Simulation summary

We ran PET-MAD-S 1.6 (machine-learned potential) on ScTi4TaGa8 (C2/m) (-2% uniaxial strain along [001]) and found that its mean atomic volume is 16.1 Å³ per atom. When Sc2GeSnO7 (Cm) is calculated with MS2 (remark: doubtful: it includes the strain energy of another functional's geometry), the formation enthalpy is -2.55 eV atom⁻¹. When GaAlO₃ (R3c) is calculated with r2SCAN+D4 (remark: doubtful: it includes the strain energy of another functional's geometry), the energy difference ΔE with respect to the R3 phase is -4.89 meV per atom. When a two-dimensional crystal of ordered InSe₀.₇₅S₀.₂₅ (+1.6% biaxial strain in its plane) is calculated with HSE06@PBE, the computed energy band gap is 1.97 eV. We ran GGA-PBEsol on WTi₃Si₄ (Pmm2) (at 6 GPa) and found that its D(E) averaged from about 0.2 eV below to about 0.2 eV above E_F is 0.476 states/eV per atom. We ran r²SCAN on BaTiO₃ (I4/m) (-1% biaxial strain in the (001) plane) and found that its m_e* is 4.61 m0. Measurements on unstrained BaTiO3 (P4mm) find an electron mass of 6.5 m_e. We ran r²SCAN on fcc Pd and found that its bulk elastic modulus is 185 GPa. As measured, it has a bulk modulus of 189 GPa (isothermal). We ran r²SCAN on Ba₂FeNbO₆ (P4/mmm) (started as P4/mmm) (remark: not the ground state) and found that its lattice constant a is 4.034 Å, its c lattice constant is 8.268 Å, its mass density is 6.412 g/cm³, its average nearest-neighbor distance is 2.150 Å and its closest interatomic contact involving iron is 2.017 Å. We ran GGA-PBE on CsTlI₂ (P3̄m1) (remark: without LO-TO splitting) and found that its maximum zone-center phonon frequency (no LO-TO splitting) is 64 cm-1. When InTe (P6̄m2) is calculated with PBE0, the computed energy band gap is 1.46 eV. When InTe (I4/mcm) is measured, the band gap is 0.22 eV (polycrystal, optical absorption). When TiFeO₃ (R3c) (-0.5% biaxial strain in the (0001) plane) is calculated with GGA-PBE, the (0001) out-of-plane strain is 0.556 %. We ran GGA-PBE on YAl3O6 (C2/m) (-1.5% biaxial strain in the (001) plane) and found that its mean atomic volume is 11.4 Å³ per atom. When HfGeO₄ (Pmmn) is calculated with B3LYP, the computed minimum vertical band gap is 2.966 eV. We ran PET-MAD-S 1.6 (machine-learned potential) on LaB₁₂Pb (P4/mmm) (+1% biaxial strain in the (001) plane) and found that its mean atomic volume is 10.6 Å³ per atom. We ran Stillinger-Weber (force field) on Cd₃S₂Te (P3m1) (-1% biaxial strain in the (0001) plane) and found that its E(ε) − E(0) is 1.908 meV per atom and its average in-plane stress (tensile positive) is -1.128 GPa. When TlCrMo₂O₈ (P3̄m1) is calculated with r²SCAN, the maximum atom-resolved spin moment is 2.800 μ_B. When Sr₂RuNbO₆ (P4/mmm) is calculated with GGA-PBEsol (remark: doubtful), the spin polarisation near the Fermi level is -33.90 %. We ran optB88-vdW on Hf₂Zr₂CN₃ (R3̄m) (remark: doubtful: it includes the strain energy of another functional's geometry) and found that its formation enthalpy is -1.83 eV atom⁻¹. When Li₂NbSbO₆ (R3) is calculated with GGA-PBE, the formation enthalpy is -2.14 eV atom⁻¹. When cubic HfO₂ is calculated with MS2, the computed energy band gap is 4.00 eV. Measurements on HfO2 (phase not stated) find a band gap of 5.8 eV (approximate value). When In4C2Ge (R3m) (at 8 GPa) is calculated with rev-vdW-DF2 (remark: doubtful: the average over energy may be far from the value at the Fermi level itself, and can even change the other way), the D(E) averaged from about 0.2 eV below to about 0.2 eV above E_F is 0.341 states/eV per atom. When a two-dimensional crystal of WCrO₆ is calculated with r2SCAN+rVV10 (remark: doubtful), the ionization potential (IP) is 8.14 eV. When W₃FeB₈ (P3m1) is calculated with SevenNet-l3i5 (machine-learned potential) (remark: without LO-TO splitting), the maximum zone-center phonon frequency (no LO-TO splitting) is 947 cm-1. We ran EAM (force field) on CoAl₇ (Cmmm) and found that its lowest zone-center optical phonon frequency (negative if imaginary) is 116.7 cm-1. We ran GGA-PBEsol on TaNbO₅ (Pm) (+3% biaxial strain in the (001) plane) (remark: doubtful) and found that its harmonic average of the effective mass of holes over crystal directions is 2.271 m0 and its E(ε) − E(0) is 34.63 meV per atom. We ran GGA-PBEsol on Pb₂ZrTiO₆ (Pmm2) (remark: doubtful) and found that its m_e* is 1.01 m0. When a two-dimensional crystal of MoS₂ is calculated with PBE0@PBE, the ionization potential (IP) is 6.44 eV. We ran EAM (force field) on Co₃Ni₃Cu₂ (Pmm2) and found that its bulk elastic modulus is 163 GPa. We ran GGA-PBEsol on Ta₄WZrC₆ (P3m1) and found that its D(E) averaged from about 0.4 eV below to about 0.4 eV above E_F is 0.322 states/eV per atom. When a two-dimensional crystal of WSSe (-0.75% biaxial strain in its plane) is calculated with GGA-PBEsol (remark: doubtful), the E_vac − E_CBM is 4.02 eV. When CrMoN2 (P-3m1) (at 2 GPa) is calculated with GGA-PBE (remark: doubtful), the mean atomic volume is 9.1 Å³ per atom. When cubic SrHfO₃ (Pm3̄m) is calculated with GGA-PBEsol, the mean atomic volume is 13.9 Å³ per atom.